Simulation summary

Compound  Symmetry  System  Method  Calculated band gap [eV]  experiment
ordered Na1.75Li0.25Se  P-43m  -  HSE  3.12  -
B1 lead monoselenide  -  -  B3PW91  1.13  band gap 0.27 eV (powder, diffuse reflectance)
ZnTe (zinc telluride)  -  -  PBE+U  1.32  band gap 2.25 eV (cubic, 300 K)
6H-carborundum  -  P63mc configuration 1 prior to optimization  HSE  2.97  band gap 2.86 eV (6H, 300 K)
cubic dilithium sulfide  -  P = 20 GPa  HSE06@PBE  4.02  -
zinc-blende boron monophosphide  -  -  HSE  2.07  band gap 2.0 eV (298 K)
AlH3 (aluminum trihydride)  R-3c  P = 10 GPa  PBE0  4.87  AlH3 (R-3c) at ambient pressure: optical gap 3.72 eV (powder, UV-vis diffuse reflectance absorption edge)
ordered Ga0.5Al0.5N  P4/mmm  -0.75% strain applied along the [110] axis  PBE0@PBE  3.10  -
delafossite copper aluminum dioxide  R-3m  -3% isotropic strain within the (0001) plane  rSCAN  2.24  -
NaCl-type strontium monosulfide  -  -0.75% isotropic strain within the (001) plane  GW (G₀W₀@PBE)  3.83  unstrained SrS (Fm-3m): band gap 4.1 eV
alpha-magnesium dihydride  -  -  LDA  3.41  -
rock-salt lead monosulfide  -  -  LDA  0.18  band gap 0.41 eV (powder, diffuse reflectance)
zinc-blende ZnS  -  +1% strain applied along the [111] axis  HSE06@PBE  3.35  unstrained ZnS (sphalerite, F-43m): band gap 3.6 eV
Li2O (dilithium oxide)  Fm-3m  -  HSE06@PBE  6.66  band gap 8.0 eV
alpha-lanthanum carbide  -  -  PBEsol+SOC  0.00  band gap 0 eV (tI6 (CaC2 type), a metal, no gap)
CdTe (cadmium(II) telluride)  -  -  LDA  0.48  band gap 1.5 eV (sphalerite, at Γ)